Simulation summary

[DFT-r2SCAN] K2AgP (space group Cmcm): average volume per atom = 28.1 A^3/atom [measured: volume = 28.14 Å³/atom (diffraction)]
[rev-vdW-DF2] tetragonal PbSnSSe (space group P4/mmm, tetragonal): average volume per atom = 28.2 A^3/atom